tetragonal perovskite BaTiO3, uniaxial strain ∥ [100]: +1% by PBE => calculated band gap 1.8 eV; vs expt.: unstrained BaTiO3 (tetragonal, P4mm): band gap 3.2 eV (approximate)
Cu2ZnHfS4 (I-4), -1% uniaxial strain along [110] by PBE => calculated band gap 1.2 eV
hexagonal β-CuCNS by GW (G₀W₀@PBE) => calculated band gap 3.2 eV; vs expt.: band gap 3.6 eV
Sc2GaN3 (P3m1), P3m1 order with 17% unlike pairs by r2SCAN => calculated band gap 2.6 eV
Ti2SiN4 (Cc), in the Ge2SiN4 lattice by PBE => calculated band gap 1.2 eV
Ba2TiVS6 (P-3m1), +1.5% biaxial strain parallel to (0001) by PBE => calculated band gap 0.0 eV
zinc-blende ZnS (F-43m), at 3 GPa by GW (G₀W₀@PBEsol) => calculated band gap 3.3 eV; vs expt.: ZnS (β, F-43m) at ambient pressure: band gap 3.6 eV (0 K)
Ag5InAsO6 (P312) by PBEsol => calculated band gap 0.0 eV
KLaSn2O6 (P4/mmm), uniaxial strain ∥ [001]: +1.5% by HSE06@PBE => calculated band gap 3.1 eV
famatinite-type Ga0.75Al0.25As by r2SCAN => calculated band gap 1.3 eV; vs expt.: Ga0.75Al0.25As (alloy, F-43m): band gap 1.81 eV (film, 300 K, direct, reflectivity)
InGaSbCl (P3m1), 1 GPa by LDA+SOC => calculated band gap 0.0 eV
Li2Ga2SeTe3 (Fmm2), 4.5 GPa by PBEsol+D3(BJ) => calculated band gap 0.0 eV
RuAl2 (I4/mmm), +1% biaxial strain parallel to (001) by mBJ => calculated band gap 0.0 eV; vs expt.: unstrained RuAl2 (Fddd): band gap 0.3 eV (polycrystal, 95% dense, Arrhenius fit of resistivity above 500 K)
HfPtSSe3 (P3m1) by rSCAN => calculated band gap 0.2 eV
ordered W0.5Mo0.5O3, 2D sheet, strained -1% along both in-plane axes by r2SCAN => calculated band gap 0.2 eV
HfSnO4 (R-3m), 20 GPa by LDA => calculated band gap 2.8 eV
FeSi (P6/mmm) by revPBE => calculated band gap 0.0 eV; vs expt.: FeSi (cubic): band gap 0.06 eV (approximate, at or below 100 K; gap disappears on warming)
ordered Mg0.5Cd0.5S (P3m1) by GW (G₀W₀@PBE) => calculated band gap 3.2 eV
Hf3ZrS5Se3 (Pm), uniaxial strain ∥ [100]: +3% by HSE06 => calculated band gap 1.2 eV
CuAlO2 (P63/mmc), in the CuGaO2 lattice by HSE06 => calculated band gap 3.1 eV
fluorite CaF2, +0.5% biaxial strain parallel to (001) by PW91 => calculated band gap 7.1 eV; vs expt.: unstrained CaF2 (Fm-3m): band gap 12.0 eV
β-Si3N4 (P63/m), +3% uniaxial strain along [11-20], other dimensions held by PBE0@PBE => calculated band gap 6.4 eV; vs expt.: unstrained Si3N4 (amorphous): band gap 5.0 eV (approximate value)
LaSnAlTiO6 (F-43m), uniaxial strain ∥ [001]: -3.6% by HSE06 => calculated band gap 2.6 eV
beta-quartz SiO2, -2.4% biaxial strain parallel to (11-20) by PBE0@PBE => calculated band gap 8.3 eV; vs expt.: unstrained SiO2 (phase not stated): band gap 9.1 eV (298 K)